{"compound": "HgMoNSb", "space_group": "P3m1", "method": "MACE-MPA-0 (machine-learned potential)", "C44 [GPa]": 11.15, "isotropic Poisson ratio (VRH)": 0.343, "longitudinal wave speed c_L in a polycrystal [km s⁻¹]": 2.934, "speed of sound (shear waves, polycrystal) [km s⁻¹]": 1.436, "elastic Debye temperature θ_D [K]": 161.1}
{"compound": "Ca2Y2CBi2", "space_group": "P-6m2", "method": "PET-MAD-S 1.6 (machine-learned potential)", "C44 [GPa]": 32.54}
{"compound": "SnPb3", "space_group": "P-4m2, #115", "method": "PET-MAD-S 1.6 (machine-learned potential)", "C44 [GPa]": 16.32, "isotropic Poisson ratio (VRH)": 0.337, "longitudinal wave speed c_L in a polycrystal [km s⁻¹]": 2.563, "speed of sound (shear waves, polycrystal) [km s⁻¹]": 1.271, "elastic Debye temperature θ_D [K]": 124.4}
{"compound": "SnGeSi14", "space_group": "P-42m, #111", "method": "PET-OMat-S (machine-learned potential)", "C44 [GPa]": 66.97, "isotropic Poisson ratio (VRH)": 0.219, "empirical Vickers hardness estimate [GPa]": 8.398, "longitudinal wave speed c_L in a polycrystal [km s⁻¹]": 7.384, "speed of sound (shear waves, polycrystal) [km s⁻¹]": 4.428, "elastic Debye temperature θ_D [K]": 525.4}
{"compound": "ZnGeSe2", "space_group": "R-3m, #166", "method": "PET-MAD-S 1.6 (machine-learned potential)", "C44 [GPa]": 32.30, "isotropic Poisson ratio (VRH)": 0.296, "longitudinal wave speed c_L in a polycrystal [km s⁻¹]": 4.377, "speed of sound (shear waves, polycrystal) [km s⁻¹]": 2.358, "elastic Debye temperature θ_D [K]": 286.2}
{"compound": "Cd2Co3Ni3C2", "space_group": "P-4m2, #115", "method": "PET-OMat-S (machine-learned potential)", "C44 [GPa]": 59.76}
{"compound": "Fe2PtPd9", "space_group": "P4/mmm, #123", "method": "PET-OMat-S (machine-learned potential)", "C44 [GPa]": 87.11}
{"compound": "LaNi4Au", "space_group": "P-6m2, #187", "method": "MACE-MPA-0 (machine-learned potential)", "C44 [GPa]": 54.50, "isotropic Poisson ratio (VRH)": 0.327, "longitudinal wave speed c_L in a polycrystal [km s⁻¹]": 4.340, "speed of sound (shear waves, polycrystal) [km s⁻¹]": 2.199, "elastic Debye temperature θ_D [K]": 291.1}
{"compound": "AlB4P5", "space_group": "R3m, #160", "method": "PET-MAD-S 1.6 (machine-learned potential)", "C44 [GPa]": 91.89}
{"compound": "B2 NiAl", "method": "DFT-r2SCAN", "C44 [GPa]": 134.8, "isotropic Poisson ratio (VRH)": 0.294, "longitudinal wave speed c_L in a polycrystal [km s⁻¹]": 6.888, "speed of sound (shear waves, polycrystal) [km s⁻¹]": 3.721, "elastic Debye temperature θ_D [K]": 544.1, "experimental value": "C44 112.1 GPa (B2), Poisson's ratio 0.313 (polycrystal, 295 K)"}
{"compound": "GaAlSbBi", "space_group": "P3m1, #156", "method": "DFT-PBE", "remark": "doubtful", "C44 [GPa]": 19.38, "isotropic Poisson ratio (VRH)": 0.268, "longitudinal wave speed c_L in a polycrystal [km s⁻¹]": 3.571, "speed of sound (shear waves, polycrystal) [km s⁻¹]": 2.010, "elastic Debye temperature θ_D [K]": 210.3}
{"compound": "bcc Cs", "method": "DFT-r2SCAN", "C44 [GPa]": 1.24, "isotropic Poisson ratio (VRH)": 0.341, "experimental value": "C44 1.48 GPa (bcc, single crystal, 78 K), Poisson's ratio 0.3 (bcc)"}
{"compound": "hcp Co", "space_group": "P63/mmc", "method": "MEAM (force field)", "C44 [GPa]": 68.77, "isotropic Poisson ratio (VRH)": 0.311, "longitudinal wave speed c_L in a polycrystal [km s⁻¹]": 5.895, "speed of sound (shear waves, polycrystal) [km s⁻¹]": 3.087, "elastic Debye temperature θ_D [K]": 461.5, "experimental value": "C44 75.5 GPa (hcp, single crystal), Poisson's ratio 0.3, longitudinal speed of sound 5.88 km/s (293 K), transverse speed of sound 3037 m/s (hcp, polycrystal), Debye temperature 445 K (low-temperature value)"}
{"compound": "WC-type NbN", "method": "SevenNet-0 (machine-learned potential)", "C44 [GPa]": 144.2, "isotropic Poisson ratio (VRH)": 0.292, "longitudinal wave speed c_L in a polycrystal [km s⁻¹]": 8.057, "speed of sound (shear waves, polycrystal) [km s⁻¹]": 4.364, "elastic Debye temperature θ_D [K]": 650.2, "experimental value": "NbN (hexagonal epsilon-NbN, P63/mmc): Poisson's ratio 0.272 (ceramic, 300 K, ultrasonic interferometry), longitudinal speed of sound 8.77 km/s (ceramic, 300 K, ultrasonic interferometry), transverse speed of sound 4.91 km/s (ceramic, 300 K, ultrasonic interferometry), Debye temperature 738 K (ceramic, 300 K, from elastic constants, ultrasonic interferometry)"}
{"compound": "Co2PtSi6", "space_group": "P-3m1, #164", "method": "SevenNet-0 (machine-learned potential)", "C44 [GPa]": 17.84, "isotropic Poisson ratio (VRH)": 0.442, "longitudinal wave speed c_L in a polycrystal [km s⁻¹]": 5.468, "speed of sound (shear waves, polycrystal) [km s⁻¹]": 1.767, "elastic Debye temperature θ_D [K]": 248.6}
{"compound": "Cu2SSe", "space_group": "P3m1, #156", "method": "PET-MAD-S 1.6 (machine-learned potential)", "C44 [GPa]": 18.43}
{"compound": "PbRu2SnO6", "space_group": "P4/mmm, #123", "method": "PET-OMat-S (machine-learned potential)", "C44 [GPa]": 47.84}
{"compound": "Hg4Se3Te", "space_group": "P3m1, #156", "method": "SevenNet-0 (machine-learned potential)", "C44 [GPa]": 7.43, "isotropic Poisson ratio (VRH)": 0.411, "longitudinal wave speed c_L in a polycrystal [km s⁻¹]": 2.560, "speed of sound (shear waves, polycrystal) [km s⁻¹]": 0.997, "elastic Debye temperature θ_D [K]": 105.6}
{"compound": "YSbO4", "space_group": "I4_1/amd, #141", "method": "MACE-MPA-0 (machine-learned potential)", "C44 [GPa]": 45.65, "isotropic Poisson ratio (VRH)": 0.324, "longitudinal wave speed c_L in a polycrystal [km s⁻¹]": 5.980, "speed of sound (shear waves, polycrystal) [km s⁻¹]": 3.051, "elastic Debye temperature θ_D [K]": 411.1}
{"compound": "NiAuPd2In2", "space_group": "P3m1, #156", "method": "SevenNet-0 (machine-learned potential)", "C44 [GPa]": 6.94, "isotropic Poisson ratio (VRH)": 0.455, "longitudinal wave speed c_L in a polycrystal [km s⁻¹]": 3.501, "speed of sound (shear waves, polycrystal) [km s⁻¹]": 1.002, "elastic Debye temperature θ_D [K]": 132.9}
{"compound": "YAlO3", "space_group": "R3m", "method": "SevenNet-0 (machine-learned potential)", "C44 [GPa]": 103.9, "isotropic Poisson ratio (VRH)": 0.321, "longitudinal wave speed c_L in a polycrystal [km s⁻¹]": 7.610, "speed of sound (shear waves, polycrystal) [km s⁻¹]": 3.905, "elastic Debye temperature θ_D [K]": 566.6, "experimental value": "YAlO3 (Pnma): longitudinal speed of sound 8.127 km/s (isotropic value from measured K); YAlO3 (perovskite structure, Pnma): transverse speed of sound 4.57 km/s (polycrystal)"}
{"compound": "HfSiC2", "space_group": "R3m, #160", "method": "DFT-PBE", "C44 [GPa]": -2.33}
{"compound": "Y2ScAlN4", "space_group": "R3m", "method": "MACE-MPA-0 (machine-learned potential)", "C44 [GPa]": 110.1}
{"compound": "Sr3SnTi2O9", "space_group": "P4/mmm, #123", "method": "rigid-ion Morse (force field)", "C44 [GPa]": 110.4}